crystal  space group  system  theory  remark  result  expt.
monoclinic Cs2SrPb2Se4  #12  -  PBEsol  -  volume 35.3 Å³/atom  -
rhombohedral GdGa3O6  #146  uniaxial strain ∥ [0001]: -2.4%  r2SCAN  -  theoretical band gap 3.51 eV  -
tetragonal MgCu2SiS4  #121  biaxially strained by +1.5% in the (001) plane  r²SCAN+D3(BJ)  -  volume 18.4 Å³/atom  unstrained MgCu2SiS4 (Pmn21): volume = 18.83 Å³/atom (293 K, diffraction)
L12 ZrAl3  #221  -  PBEsol  without LO-TO splitting  highest zone-center phonon frequency 329 cm-1  -
AgSb2F12  P-1  -  HSE06+D3(BJ)  -  theoretical band gap 0.00 eV  -
orthorhombic V6Pd2CuAu  #38  -  r2SCAN  -  longest distance from Cu to its first shell of neighbours 3.228 Å  -
tetragonal ZrRh2Cu  #123  -  HSE06  -  density of states within about 0.2 eV of the Fermi level 0.428 states/eV per atom; mean Fermi velocity 5.248 10⁵ m/s; shear modulus (Hill average) 88.71 GPa; Young's modulus (Hill average) 231.5 GPa; elastic constant C11 283.1 GPa; elastic constant C12 143.4 GPa  -
cubic InGa2Sn  #225  -  WC  -  mean Fermi velocity 13.02 10⁵ m/s  -
tetragonal ordered Cd0.4Hg0.4Zn0.2S  #119  biaxially strained by -1% in the (001) plane  r2SCAN  -  volume 24.2 Å³/atom  -
rhombohedral HgSnS2  #166  -  HISS  -  density of states within about 0.2 eV of the Fermi level 0.042 states/eV per atom  -
tetragonal ZrNbRu  #107  keeping the TaNbRu lattice  mBEEF  -  density of states within about 0.2 eV of the Fermi level 0.450 states/eV per atom; mean Fermi velocity 6.139 10⁵ m/s  -
Zn8Te7S  P3m1  -  PET-OMat-S (machine-learned potential)  -  volume 28.3 Å³/atom  -
Sr2Ge3Al5  P-4m2  -  r²SCAN+rVV10  doubtful  density of states within about 0.2 eV of the Fermi level 0.361 states/eV per atom  -
Sr2CaCu  P4mm  -  HSE06  doubtful: it includes the strain energy of another functional's geometry  formation energy 0.05 eV/atom  -
orthorhombic PrNi2SiGe  #63  -  PBEsol  not the ground state  volume 15.6 Å³/atom  -
Co2RuSi2  I4/mmm  -1% biaxial strain in the (001) plane  optB88-vdW  -  density of states within about 0.2 eV of the Fermi level 1.212 states/eV per atom  -
tetragonal CaCuPtSi2  #119  biaxially strained by +1.2% in the (001) plane  rVV10  -  density of states within about 0.2 eV of the Fermi level 0.451 states/eV per atom; energy relative to the unstrained cell 1.987 meV/atom; mean in-plane stress, positive in tension 1.566 GPa  -
ω-Mo  -  -  N12-SX  -  density of states within about 0.2 eV of the Fermi level 0.926 states/eV per atom; mean Fermi velocity 5.412 10⁵ m/s  -
orthorhombic Ca2Pt2Cd  #71  -  r2SCAN  without LO-TO splitting  highest zone-center phonon frequency 219 cm-1  -
Ta6Mn4CoPd  I4/mmm  -  r2SCAN  -  lowest optical phonon at the zone centre (negative if imaginary) 70.84 cm⁻¹  -
trigonal Mg6S5Se  #164  -  MACE-MPA-0 (machine-learned potential)  -  shear modulus (Hill average) 47.12 GPa; Young's modulus (Hill average) 116.2 GPa; elastic constant C11 136.8 GPa; elastic constant C12 41.67 GPa; elastic constant C13 38.29 GPa; elastic constant C33 142.0 GPa  -
monoclinic Zn4Hg2Se4TeS  #8  -  r2SCAN  -  formation energy -0.57 eV/atom  -
orthorhombic Hf2PdPt3Au2  #21  -  r2SCAN  -  mean distance from Pt to its 12 nearest neighbours 2.865 Å  -
monoclinic ordered Cs0.25Rb0.25Li0.5Br0.25Cl0.75  #8  -  HSE06  -  lattice constant a 15.00 Å; lattice constant b 4.205 Å; lattice constant c 7.637 Å; density 2.885 g/cm³; mean distance to the nearest neighbour 2.666 Å; β of the conventional cell 90.36 °  -
rhombohedral InBiSe2  #160  -  PBEsol  -  formation energy -0.34 eV/atom  -
tetragonal Mn2PtGe  #123  uniaxial strain ∥ [100]: -3.6%  HSE12  -  net magnetic moment 2.17 μB/atom  -
Mg3VO4  P2/c  -1.2% biaxial strain in the (100) plane  HSE06  without LO-TO splitting  highest zone-center phonon frequency 611 cm-1  -
trigonal HfSnSe2Te2  #164  -3.6% axial strain along [0001] at fixed cross-section  r2SCAN  -  density of states within about 0.2 eV of the Fermi level 0.138 states/eV per atom  -
trigonal SrPbSeO6  #149  -  PBEsol  without LO-TO splitting  highest zone-center phonon frequency 649 cm-1  -
orthorhombic PtNiGeSi  #25  at 5 gigapascals  SevenNet-0 (machine-learned potential)  -  volume 13.6 Å³/atom  -
tetragonal IrIn6  #123  -  HSE06  -  bulk modulus 62 GPa  -
orthorhombic MoP2  #36  biaxially strained by -1% in the (100) plane  r2SCAN  -  volume 14.6 Å³/atom  -